| Formula | Space group | System | Functional | Remark | Result | expt. |
|---|---|---|---|---|---|---|
| CaZn | Pm-3m | (110) surface, 15.3 Å film | r2SCAN meta-GGA | - | density of electronic states g(E) within roughly 0.2 eV on either side of the Fermi level 0.744 states/eV per atom | - |
| hexagonal zinc telluride | No. 186 | Fe at the Zn position (Fe_Zn), 1 out of 18 | HSE06 hybrid DFT | doubtful | theoretical width of the largest electronic gap close to E_F 1.378 eV | ZnTe (P63mc): band gap = 2.3 eV (nanostructure, micro-photoluminescence of single nanowires at room temperature) |